How well do first-principles methods describe CaGa2O4 (P21/c)?

### Volume
| source | value | notes |
|---|---|---|
| r2SCANh | 13.15 Å³/atom | calculated |
| DFT-HSE06 | 13.38 Å³/atom | calculated |
| DFT-r2SCAN | 13.22 Å³/atom | calculated |
| measured | 13.29 Å³/atom | diffraction |